Simulation summary

At the r²SCAN level, a thin (010)-oriented layer of AuCuSn2 (about 11 Å thick ({0001} on the underlying hexagonal axes)) shows a WF of 4.56 eV.
According to revPBE, a C49 titanium disilicide(001) slab (8.8 Å film) has a WF of 4.21 eV. In the lab, TiSi2 (Fddd) shows a work function of 4 eV.
According to GGA-PBEsol, the (100) surface of Li2CaGeO4 (I-42m) (12.8 Å film) has an ionisation energy of 7.05 eV.
According to GGA-PBEsol, a RuCoGeSi(001) slab (P2_1) (4.7 Å film) has a density of states within about 0.2 eV of the Fermi energy of 0.917 states/eV per atom, a near-E_F spin polarization of -21.97 % and a largest local spin magnetic moment μ_spin of 0.763 μB.
At the r²SCAN level, Nb2CN (P4/mmm) shows an a-axis lattice constant of 3.140 Å, a lattice constant c of 4.457 Å, a theoretical density of 8.006 g/cc, an average nearest-neighbor distance of 2.220 Å and an average distance between C and its 6 nearest neighbours of 2.223 Å.
At the PBEsol0 level, a Si5CGe4(100) slab (Imm2) (7.5 Å film) shows an electron affinity of 4.51 eV.
At the GGA-PBEsol level, an ordered W0.5Mo0.5(010) slab (Cmme) (8.9 Å film) shows a density of states within about 0.2 eV of the Fermi energy of 0.808 states/eV per atom.
At the GGA-PBEsol level, a neutral tungsten-on-hafnium antisite defect in HfWO5 (Pmc2_1) (28-atom cell) shows an average displacement of first-nearest-neighbor atoms away from the defect site of -0.113 Å and a largest displacement of a host atom of 0.163 Å.
At the GGA-PBE level, ordered Ta0.75Nb0.25NO (Cm) shows a static ε_r of 47.5.
According to LDA, the (11-20) surface of RbLaCl4 (R-3m) (10.2 Å film) has an electron affinity of 3.20 eV.
According to GGA-PBE, a neutral vacancy on the hafnium sublattice in Hf2W2C3 (R-3m) (28-atom cell) has a density of states within about 0.4 eV of the Fermi energy of 0.412 states/eV per atom.
According to GGA-PBE, CoCu (P4/mmm) (remark: doubtful: the cell and its end members may not have kept one structure) has a mixing energy relative to Co and Cu in the Fm-3m structure of 167.5 meV per atom.
According to GGA-PBEsol, fluorine substituting for oxygen in cesium superoxide (I4/mmm) (under -2% of biaxial strain in the (001) plane, 1 in 16) has an a-axis lattice constant of 4.237 Å, a lattice constant c of 7.180 Å, an average distance from the impurity site to its closest neighbour of 1.484 Å and a relative change in volume per atom of 0.286 %.
According to rVV10, a neutral vacancy on the tellurium sublattice (site 1 of 4) in ordered W0.25Mo0.75Te2 (P-6m2) (36-atom cell) has a net spin magnetic moment per cell of 2 μB and a largest local spin magnetic moment μ_spin of 0.538 μB.
At the PBE0@PBE level, a freestanding sheet of molybdenum trioxide-II (P2_1/m) (3 layers) shows an electron affinity of 5.97 eV. Measurements on MoO3 (Pnma) find an electron affinity of 6.4 eV.
At the GGA-PBEsol level, zinc-blende Sn0.5Si0.5 shows a cell volume per atom of 26.9 A^3/atom.
At the r²SCAN level, a freestanding sheet of Ge2PBr (Pmn2_1) (1 layer) shows an electron affinity of 4.25 eV.
At the GGA-PBEsol level, a (010) film of TiIrSi2 (about 9 Å thick (on the ordered crystal's own axes), with Ge for the outermost Si) shows an average nearest-neighbor distance of 2.400 Å, a vertical distance between the top and bottom atoms of 9.133 Å and a distance from a substituent to the closest unsubstituted atom of the slab of 2.561 Å.
According to SevenNet-0 (machine-learned potential), KAlF4 (I-4m2) has a cell volume per atom of 16.5 A^3/atom. When KAlF4 (P4/mbm) is measured, the volume is 13.06 Å³/atom (diffraction).
According to GGA-PBEsol, the neutral lithium interstitial in zinc germanium phosphide (P-4m2) (32-atom cell) has a largest displacement of a host atom of 0.076 Å.
According to PBE+D3(BJ), a sheet of SiS2 (P21/c) (1 layer) has a cleaving energy of 0.25 J/m^2.
At the GGA-PBEsol level, sulfur substituting for oxygen (site 4 of 4) in ordered Hf0.5Zr0.5O2 (Pc) (1 in 16) shows a substitution energy of 4.72 eV.
At the HSE06@PBE level, ordered Ga0.75Al0.25P0.5As0.5 (R3m) shows a computed largest spacing between adjacent energy levels near the Fermi level of 1.737 eV and a computed occupied-unoccupied gap of 1.737 eV.
According to LAK, Li substituting for Cu (7-fold site) in Cu3Se2 (Cm) (1 in 18) (remark: doubtful: it includes the strain energy of another functional's geometry) has a substitution energy of -1.56 eV.
According to GGA-PBEsol, nitrogen substituting for oxygen (4-fold site) in ordered Sn0.5Si0.5O2 (Cmmm) (6.25% N) (remark: doubtful) has a computed largest spacing between adjacent energy levels near the Fermi level of 0.928 eV.
According to PBE+D3(BJ), a freestanding sheet of antimony tribromide (C2/m) (2 layers) has a cleaving energy of 0.18 J/m^2.
According to LDA, a neutral Se vacancy in orthorhombic SiSe2 (Ibam) (under +1.5% of biaxial strain in the (100) plane, 36-atom cell, Se-rich) (remark: doubtful: it includes the strain energy of another functional's geometry) has a defect formation energy of 2.14 eV.
At the GGA-PBEsol level, ordered In0.4Al0.6As0.8Sb0.2 (R3m) shows a cell volume per atom of 26.2 A^3/atom.
At the GGA-PBE level, SiGe3 (Imm2) shows a computed electronic band gap of 0.00 eV.
At the LDA level, K3NaSe2 (P-4m2) shows a cell volume per atom of 32.3 A^3/atom.
According to GGA-PBEsol, tantalum diarsenide (C2/m) has a shortest interatomic contact of 2.440 Å.
According to LDA, W2MoPtTe8 (Pm) has a density of states within about 0.4 eV of the Fermi energy of 0.487 states/eV per atom.